Ag5SbS4 (Cmc21): theory against experiment

### Band gap
| source | value | notes |
|---|---|---|
| lab | 1.6 eV | stephanite |
| TASK, on the r²SCAN structure | 1.54 eV | calculated |
| HSE06, corrected for spin-orbit coupling | 1.53 eV | calculated |
| r2SCAN meta-GGA | 1.01 eV | calculated |
| optB86b-vdW | 0.69 eV | calculated |
| PBE0 | 2.21 eV | calculated |
| LAK, on the r²SCAN structure | 1.40 eV | calculated |
| DFT-LDA | 0.46 eV | calculated |
| an optimally tuned hybrid with spin-orbit coupling | 1.60 eV | calculated |
| rVV10 | 0.64 eV | calculated |
| DFT (PBE) | 0.54 eV | calculated |
| HSE06 hybrid DFT | 1.56 eV | calculated |
| mTASK, on the r²SCAN structure | 1.58 eV | calculated |
| r²SCAN+rVV10, corrected for spin-orbit coupling | 0.99 eV | calculated |
| DFT (PBEsol) | 0.61 eV | calculated |

### Density
| source | value | notes |
|---|---|---|
| lab | 6.25 g/cm³ | stephanite, specific gravity of mineral |
| lab | 6.2 g/cm³ | stephanite |
| lab | 6.275 g/cm³ | stephanite, natural mineral, specific gravity |
| lab | 6.28 g/cm³ | stephanite, calculated from X-ray cell |
| DFT (PBEsol) | 6.565 g/cm³ | calculated |
| r²SCAN+rVV10 | 6.38 g/cm³ | calculated |
| DFT (PBE) | 5.87 g/cm³ | calculated |
| r2SCAN meta-GGA | 6.17 g/cm³ | calculated |
| HSE06 hybrid DFT | 5.96 g/cm³ | calculated |
| r²SCANh | 6.15 g/cm³ | calculated |

### Volume
| source | value | notes |
|---|---|---|
| lab | 20.80 Å³/atom | diffraction |
| lab | 21.06 Å³/atom | diffraction |
| lab | 20.87 Å³/atom | diffraction |
| rVV10 | 21.86 Å³/atom | calculated |
| r2SCAN meta-GGA | 21.25 Å³/atom | calculated |
| MACE-MPA-0 (machine-learned potential) | 22.56 Å³/atom | calculated |
| vdW-DF-cx | 19.96 Å³/atom | calculated |
| PBE+D3 | 20.02 Å³/atom | calculated |
| SevenNet-0 (machine-learned potential) | 22.69 Å³/atom | calculated |
| PBE0 | 21.86 Å³/atom | calculated |
| AM05 | 20.46 Å³/atom | calculated |
| HSE06 hybrid DFT | 22 Å³/atom | calculated |
| DFT (PBEsol) | 19.96 Å³/atom | calculated |
| r²SCAN-L | 21.54 Å³/atom | calculated |
| revPBE+D3 | 19.44 Å³/atom | calculated |
| DFT (PBE) | 22.33 Å³/atom | calculated |
| optB88-vdW | 21.41 Å³/atom | calculated |